Q: What does r2SCAN+D3(BJ) give for cuprite (Cu2O)?
A: The computed Eg^dir is 0.782 eV.
When Cu2O (Pn-3m) is measured, the band gap is 2.0 eV (bulk).

Task: estimate the EAM (force field) result for Co9PtNi2 (space group P4/mmm, No. 123).
Answer: compression modulus 180 GPa

Q: What does MACE-MPA-0 (machine-learned potential) give for Sr2ZrSnO6 (space group P4/m, No. 83)?
A: The softest optical mode frequency at q = 0 (negative if unstable) is 37.61 cm^-1.

Task: estimate the r2SCAN+rVV10 result for GeBi3SbTe7 (space group P3m1, No. 156) ((0001) biaxial strain, ε = -1.2%).
Answer: harmonic mean of the directional hole effective masses 0.163 m_0, E_strained − E_unstrained 2.330 meV per atom and avg. in-plane stress (+ = tension) -0.921 GPa

Q: What does DFT-PBE give for α-Ti?
A: The volume is 17.3 Å³ per atom.
In experiments on Ti (P63/mmc), the volume is 17.66 Å³/atom (diffraction).

Task: estimate the DFT-r2SCAN result for ScNi6AsP3 (space group P-6m2) (+1.2% uniaxial strain along [0001]).
Answer: computed band-gap energy 0.00 eV

Q: What does DFT-PBEsol give for Si5GeN8 (space group Cc, No. 9) (uniaxial strain ∥ [100]: -2.4%)?
A: The electron band mass is 0.51 m_0.

Q: What does DFT-PBE give for SnSi7C8 (space group Pm) (+0.75% biaxial strain in the (001) plane)?
A: The harmonic mean of the directional hole effective masses is 0.669 m_0, the E_strained − E_unstrained is 1.956 meV per atom and the avg. in-plane stress (+ = tension) is 3.787 GPa.

Task: estimate the PET-OMat-S (machine-learned potential) result for FeB-type TiSi (at a pressure of 7.5 GPa).
Answer: volume 14.3 Å³ per atom

Q: What does PET-MAD-S 1.6 (machine-learned potential) give for a sheet of Sc2Te3 (-1% uniaxial strain along a shortest lattice vector)?
A: The E_strained − E_unstrained is 0.658 meV per atom and the uniaxial membrane stress (negative in compression) is -0.728 N/m.

Task: estimate the PBEsol0 result for AgCuSe (space group Cmcm, No. 63) (remark: doubtful).
Answer: computed band-gap energy 1.28 eV

Q: What does DFT-r2SCAN give for zinc-blende AlAs (space group F-43m) (-0.8% biaxial strain in the (110) plane)?
A: The volume is 22.6 Å³ per atom.
As measured, unstrained AlAs (F-43m) has a volume of 22.67 Å³/atom (diffraction).

Q: What does PBE+U give for CoV2P2O10 (space group P2_1/c, No. 14)?
A: The computed Eg sampled on the k-grid (possibly larger than the full-zone gap, set to 0 when less than 0.1 eV) is 1.61 eV.

Q: What does DFT-PBE give for Ba3HfNb2O9 (space group P4/mmm, No. 123)?
A: The mean density of states in a window of roughly ±0.4 eV centred on EF is 0.175 states/eV per atom.

Task: estimate the PW91 result for Sc2InGaO6 (space group R3, No. 146) ((0001) in-plane biaxial strain of +1.5%, no out-of-plane cell relaxation).
Answer: computed Eg^dir 2.891 eV

Task: estimate the DFT-PBEsol result for Ta3CrC2 (space group P6_3/mmc, No. 194).
Answer: mean density of states in a window of roughly ±0.4 eV centred on EF 0.594 states/eV per atom

Task: estimate the DFT-PBE result for TaNbN2 (space group P-6m2, No. 187).
Answer: mass per unit volume 11.46 g/cm³ and average distance from each atom to its closest neighbor 2.235 Å

Task: estimate the PET-OMat-S (machine-learned potential) result for CuCo6Ni (space group Pm).
Answer: volume 11.0 Å³ per atom

Q: What does DFT-PBE give for ZnAl2P2I2 (space group C2) (-2% biaxial strain in the (001) plane)?
A: The a-axis length is 7.861 Å, the unit cell dimension b is 11.36 Å, the unit-cell edge length c is 5.813 Å, the mass per unit volume is 3.707 g/cm³, the average distance from each atom to its closest neighbor is 2.420 Å and the minimum distance from P to its nearest neighbors is 2.289 Å.

Task: estimate the HSE06@PBE result for cubic double perovskite Ba2BiTaO6 (uniaxial strain ∥ [001]: -1.5%).
Answer: computed Eg^dir 3.796 eV
Measurements on Ba2BiTaO6 (R-3) find a band gap of 3.2 eV (film, 40 nm, optical absorption).

Q: What does DFT-PBEsol give for HfCoIr2Si4 (space group Pm, No. 6) ((001) biaxial strain, ε = +1.5%)?
A: The largest Co–ligand distance in the first coordination shell is 2.364 Å and the lattice strain perpendicular to the (001) planes is -1.557 %.

Q: What does PET-OMat-S (machine-learned potential) give for Ga3Ge2 (space group P4/mbm, No. 127) (remark: doubtful: it relaxed to a cell whose proportions differ from the given one's by over 8%)?
A: The volume is 20.2 Å³ per atom.

Task: estimate the EAM (force field) result for FeNi7 (space group C2/m, No. 12).
Answer: softest optical mode frequency at q = 0 (negative if unstable) 131.2 cm^-1

Task: estimate the DFT-PBEsol result for NbZn2 (space group Fd-3m) (remark: without LO-TO splitting).
Answer: highest phonon wavenumber at q = 0 (without LO–TO splitting) 337 cm^-1